Formula & Space group & Case & Functional & Remark & Result & expt. \\
\hline
Th4N4BrCl3 & I4mm & - & HSE06+BSE & - & 589 nm refractive index with excitonic contributions included 2.419 & - \\
Sr2TiAlO6 & Fm-3m & - & DFT (LDA) & - & density of electronic states g(E) within roughly 0.2 eV on either side of the Fermi level 0.436 states/eV per atom & - \\
tetragonal InAuRa$_2$O$_4$ & P4/mmm & +1.5% biaxial strain in the (110) plane, other dimensions held & DFT-HSE06 & - & lowest ω$_{opt}$(Γ) (< 0 if imaginary) 49.61 cm^-1 & - \\
tetragonal In$_5$RuLu & P4/mmm & - & PET-MAD-S 1.6 (machine-learned potential) & - & elastic stiffness coefficient c$_{44}$ 43.30 GPa; Poisson's ratio (Voigt–Reuss–Hill average) 0.290; isotropic aggregate V$_P$ 3.752 km s⁻¹; transverse acoustic velocity v$_T$ in polycrystalline form 2.039 km s⁻¹; θ$_D$^el 240.7 K & - \\
tetragonal Pb$_5$Sb$_2$OTe & P4/mmm & - & N12 & - & volume 29.7 Å³/atom & - \\
cubic MnNb & Pm$\bar{3}$m & - & vdW-DF & - & Poisson's ratio (Voigt–Reuss–Hill average) 0.320; isotropic aggregate V$_P$ 6.188 km s⁻¹; transverse acoustic velocity v$_T$ in polycrystalline form 3.187 km s⁻¹; θ$_D$^el 432.0 K & - \\
orthorhombic B$_2$PAs & Pmc2$_1$ & +1.2% biaxial strain in the (001) plane & GFN1-xTB (tight binding) & without LO-TO splitting & top zone-centre optical mode 735 cm^-1 & - \\
Sr4MgZnAl2In4 & P1 & - & DFT (LDA) & - & density of electronic states g(E) within roughly 0.4 eV on either side of the Fermi level 0.412 states/eV per atom; ΔH$_{mix}$ relative to Sr$_2$MgAlIn$_2$ (Cm) and Sr$_2$ZnAlIn$_2$ (Cm) 4.216 meV per atom & - \\
1T-niobium diselenide & P$\bar{3}$m1 & at 4 GPa & GFN1-xTB (tight binding) & - & volume 16.4 Å³/atom & NbSe2 (P-6m2) at ambient pressure: volume 21.56 Å³/atom (diffraction) \\
orthorhombic PtLi$_2$S$_2$ & Cmc2$_1$ & - & DFT-PBEsol & - & static dielectric constant κ 26.0 & - \\
PbCd5Se6 & C2/m & on the lattice of PbSn5Se6 & DFT-HSE06 & doubtful: a control may not isolate what it is meant to, or may not be quite as described & calculated energy band gap 1.30 eV & - \\
BeCN2 & I-4m2 & +2% uniaxial strain along [001] & DFT-r2SCAN & - & E$_{strained}$ − E$_{unstrained}$ 4.275 meV per atom; axial stress under uniaxial loading (tensile positive) 8.460 GPa & - \\
orthorhombic Zn$_2$CdMgO$_4$ & Amm2 & - & DFT-PBEsol & - & directionally averaged hole effective mass (harmonic mean) 0.484 mₑ; G$_{Hill}$ 27.36 GPa; E$_{VRH}$ 75.98 GPa; Poisson's ratio (Voigt–Reuss–Hill average) 0.389; isotropic aggregate V$_P$ 5.403 km s⁻¹ & - \\
orthorhombic ordered Nb$_{0.5}$Ta$_{0.5}$W$_2$ & Cmmm & - & DFT-PBEsol & - & enthalpy of formation -0.09 eV per atom & - \\
orthorhombic ordered In$_{0.25}$Ga$_{0.75}$As & Pmm2 & -0.5% biaxial strain in the (010) plane & AM05 & doubtful: the gap is so narrow that the bands may be crossed or inverted & calculated E$_g$^dir 0.086 eV & In0.25Ga0.75As (alloy, F-43m): band gap 1.18 eV (film, strained on GaAs, optical measurement) \\
monoclinic Al$_2$Ti$_5$ & C2/m & - & DFT (LDA) & - & calculated energy band gap 0.00 eV & - \\
orthorhombic ScNbO$_4$ (scandium niobate) & Pnc2 & - & SevenNet-0 (machine-learned potential) & - & lowest ω$_{opt}$(Γ) (< 0 if imaginary) 131.3 cm^-1 & - \\
Sc7GaN8 & Cmmm & - & r2SCAN+rVV10 & - & volume 11.1 Å³/atom & - \\
trigonal VW$_2$Nb$_2$C$_5$ & P3m1 & - & DFT-PBEsol & - & density of electronic states g(E) within roughly 0.2 eV on either side of the Fermi level 0.578 states/eV per atom; G$_{Hill}$ 163.5 GPa; E$_{VRH}$ 421.3 GPa; elastic stiffness coefficient c$_{11}$ 567.3 GPa; elastic stiffness coefficient c$_{12}$ 209.4 GPa; elastic stiffness coefficient c$_{13}$ 158.8 GPa & - \\
tetragonal Ti$_2$Zr$_3$Mg & P4/mmm & - & DFT-PBEsol & - & resistivity–mean free path product in the basal plane 8.608 10⁻¹⁶ Ω m²; ρ$_{0λ}$ along c 29.34 10⁻¹⁶ Ω m²; Poisson's ratio (Voigt–Reuss–Hill average) 0.291; isotropic aggregate V$_P$ 5.057 km s⁻¹; transverse acoustic velocity v$_T$ in polycrystalline form 2.747 km s⁻¹; θ$_D$^el 333.6 K & - \\
tetragonal Al$_5$CuRh$_4$ & P4/mmm & - & revTPSS & doubtful: it includes the strain energy of another functional's geometry & enthalpy of formation -0.91 eV per atom & - \\
tetragonal Ti$_3$Ta$_3$N$_4$ & P4mm & - & PET-OMat-S (machine-learned potential) & - & G$_{Hill}$ 104.9 GPa; E$_{VRH}$ 274.3 GPa; elastic stiffness coefficient c$_{11}$ 409.2 GPa; elastic stiffness coefficient c$_{12}$ 207.9 GPa; elastic stiffness coefficient c$_{13}$ 165.4 GPa; elastic stiffness coefficient c$_{33}$ 291.5 GPa & - \\
trigonal SnHfS$_2$Se$_2$ & P$\bar{3}$m1 & -1.5% biaxial strain in the (0001) plane, other dimensions held & PET-MAD-S 1.6+D3(BJ) (machine-learned potential) & - & E$_{strained}$ − E$_{unstrained}$ 5.404 meV per atom; avg. in-plane stress (+ = tension) -2.487 GPa & - \\
monoclinic Pt$_2$ZrS$_5$Se & Cm & - & DSH & - & calculated E$_g$^dir 1.476 eV & - \\